First-principles data

- zinc-doped GaSb with a dopant concentration of 10^18.83 cm⁻³, annealed at 400 °C after growth at 400 °C, an anion share of 0.6 and a hydrogen partial pressure of 10^−1 bar: VASP (PBEsol) log₁₀ of the free-hole density n_h in cm⁻³ 18.96, acceptor level above the valence band maximum 0.0105 eV, supersaturation Δμ -0.623 eV
- SrSnAs2O6 (space group R-3): DFT (r2SCAN) magnetization M 0.0 μB/atom
- CuGaO2–CuAlO2 alloy (5% CuAlO2) doped with Mg to 10^19.6 cm⁻³, grown at 650 °C, anion share 0.5, copper share 1 and a hydrogen partial pressure of 10^0 bar, with a post-growth anneal at 500 °C: our DFT code (r²SCAN) (remark: hydrogen from H2 or its compound with the anion, whichever gives it the lower chemical potential; an upper limit) log10(compensating charge concentration [cm^-3]) 12
- ZrVP (space group Pnma), (103) face: DFT (r2SCAN) specific surface energy 2.4 J m⁻²
- GaAs:C ([C] = 10^15.5 cm⁻³, growth temperature 550 °C, anion share 0.6): HSE (33% exact exchange) defect energies with PBEsol corrections in mass action log₁₀ of the free-hole density n_h in cm⁻³ 15.50, log10(compensating charge concentration [cm^-3]) 12.57
- ThTeF2 (space group I-4m2): r²SCAN+D4 magnetization M 0.0 μB/atom
- KP4N7 (space group Pmn2_1), (111) face: DFT (r2SCAN) (remark: may be polar) specific surface energy 1.5 J m⁻²
- Ru2ZrSb (space group I4/mmm): DFT (r2SCAN) theoretical density 10.24 g/cm^3, energy relative to the most stable decomposition products 122 meV per atom, cohesive energy 5.70 eV/atom, density of states at the Fermi level 0.30 per eV per atom
- Pt/Ir/Pd(111) at −1.3% strain: RPBE lowest ΔE for place exchange with the second layer 0.30 eV, dissolution potential 1.34 V
- Cd-doped InSe (10^15.2 cm⁻³) grown at 300 °C with an anion share of 1: our DFT code (r²SCAN) log₁₀ of the free-hole density n_h in cm⁻³ 15.20, acceptor level above the valence band maximum 0.0587 eV, supersaturation Δμ 0.0366 eV
- F–Si–O–Si(CH2)(O)–F dimer structure under +1% strain: Quantum ESPRESSO (PBE, equivalent core) oxygen 1s binding-energy shift ΔE_B -0.06 eV, Si 2p binding energy shift of the right atom 3.29 eV
- LaCuSi (space group I4_1md): DFT (r2SCAN) volume per atom 21 Å3/atom; vs measured: LaCuSi (P63/mmc): volume = 21.41 Å³/atom (diffraction)
- zinc-doped GaAs containing 10 mol% GaP, with a dopant concentration of 10^17.9 cm⁻³, after growth in 10^−1.5 bar of hydrogen at 800 °C and anion share 0.94 followed by annealing at 425 °C: our DFT code (r²SCAN) supersaturation Δμ -0.944 eV
- IrBO3 (space group R-3c): hybrid DFT (HSE06) calculated smallest direct gap 3.56 eV
- K2VO2(PO4) (space group Pc): DFT (r2SCAN) theoretical density 2.77 g/cm^3, energy relative to the most stable decomposition products 33 meV per atom, cohesive energy 5.16 eV/atom
- Y2ZnS4 (space group Fd-3m): DFT (r2SCAN) calculated energy band gap 1.1 eV
- YNbSi (space group I4/mmm): DFT (r2SCAN) formation energy from the elements -0.7 eV/atom
- CdTe, doped with 10^16.65 cm⁻³ P, grown at 800 °C with anion share 0.2: VASP (PBEsol with hybrid band edges) log₁₀ of the free-hole density n_h in cm⁻³ 16.57, acceptor level above the valence band maximum 0.0498 eV, log10 of the solid solubility limit in atoms/cm³ 18.48, supersaturation Δμ -0.665 eV
- LiAgO2 (space group P2_1/c): r²SCAN+rVV10 volume per atom 11 Å3/atom
- ZnSe with a ZnS content of 48%, doped with 10^16.12 Li atoms/cm³ and 10^16 Cl atoms/cm³, after growth at 720 °C with anion share 1: VASP (PBEsol) log₁₀ of the free-hole density n_h in cm⁻³ 16.67, log10 of the solid solubility limit in atoms/cm³ 20.05, supersaturation Δμ -0.187 eV
- LuPdAu2 (space group P4/mmm): DFT-PBEsol volume per atom 18 Å3/atom
- Y2Ru2Al (space group Immm): DFT (r2SCAN) formation energy from the elements -0.5 eV/atom
- Cd3S2F2 (space group P4_2/nmc): r²SCAN+rVV10 volume per atom 20 Å3/atom
- cadmium-doped GaSb with a dopant concentration of 10^19.35 cm⁻³, annealed at 450 °C after growth at 690 °C, an anion share of 0.72 and a hydrogen partial pressure of 10^−2 bar: VASP (PBEsol) (remark: in holes, at the solubility limit) log10 of the doping limit in cm⁻³ 20.41
- Pd7SnS (space group Amm2): DFT-PBEsol formation energy from the elements -0.3 eV/atom
- Cd3Zn2S5 (space group C2): hybrid DFT (HSE06) calculated energy band gap 2.5 eV
- LuCuAs2 (space group P4/nmm): DFT (r2SCAN) theoretical density 8.99 g/cm^3, energy relative to the most stable decomposition products 1 meV per atom, cohesive energy 4.33 eV/atom, density of states at the Fermi level 0.18 per eV per atom
- Nb-doped WSe2 (10^19 cm⁻³) grown at 700 °C with an anion share of 0.7: our DFT code (r²SCAN) (remark: an upper limit) log10(compensating charge concentration [cm^-3]) 12
- Al2O3: α-Al2O3 with 1 Hf added, and 1 Al and 2 O removed, in charge state +1, structure 85e2d2: our DFT code (PBEsol) energy relative to the starting structure -0.15 eV
- Si: silicon with 2 O and 2 P added, and 2 Si removed, in charge state +1, structure b71c42: DFT (r2SCAN) energy relative to the starting structure -0.16 eV
- type-A NiSi2/Si interface with a doping concentration of 3 × 10²⁰ cm⁻³: DFT-PBEsol work of separation W_sep 2.61 J m⁻²
- Sr5NiPd3Cu (space group Cmc21): DFT (r2SCAN) magnetization M 0.0 μB/atom